Computed values

(110)-oriented tetragonal Mn$_{2}$O$_{6}$Sn surface in No. 136
functional: r²SCAN
E$_{vac}$ − E$_{VBM}$: 7.43 eV

(101)-oriented orthorhombic O$_{5}$SrV$_{2}$ surface in No. 59
functional: r²SCAN
E$_{vac}$ − E$_{VBM}$: 3.94 eV

(102)-oriented orthorhombic K$_{2}$N$_{4}$TaV surface in No. 61
functional: r²SCAN
E$_{vac}$ − E$_{VBM}$: 2.98 eV

(11-1)-oriented monoclinic B$_{5}$O$_{10}$TlZn surface in No. 14
functional: r²SCAN
E$_{vac}$ − E$_{VBM}$: 6.38 eV

(021)-oriented orthorhombic Ca$_{3}$SnTe$_{4}$ surface in No. 65
functional: r²SCAN
E$_{vac}$ − E$_{VBM}$: 4.77 eV

(100)-oriented monoclinic CuO$_{6}$P$_{2}$ surface in No. 15
functional: r2SCAN+U+rVV10
E$_{vac}$ − E$_{VBM}$: 8.10 eV

(110)-oriented TeZn surface
functional: r²SCAN
E$_{vac}$ − E$_{VBM}$: 5.40 eV
expt.: ionisation energy = 5.76 eV ((110) face)

(081)-oriented orthorhombic Cu$_{2}$O surface in No. 67
functional: r2SCAN+U+rVV10
E$_{vac}$ − E$_{VBM}$: 5.78 eV
expt.: Cu2O (Pn-3m): ionisation energy = 5.4 eV

thortveitite (O$_{7}$Sc$_{2}$Si$_{2}$) in No. 12, (110) slab
functional: r²SCAN
E$_{vac}$ − E$_{VBM}$: 7.48 eV

(110)-oriented orthorhombic CaIn$_{2}$N$_{4}$Sn surface in No. 31
functional: r2SCAN+rVV10
E$_{vac}$ − E$_{VBM}$: 4.27 eV

(0001)-oriented rhombohedral IPSr$_{2}$ surface in No. 166
functional: r²SCAN
E$_{vac}$ − E$_{VBM}$: 4.93 eV

(111)-oriented tetragonal AsCuMg surface in No. 129
functional: r²SCAN
E$_{vac}$ − E$_{VBM}$: 4.44 eV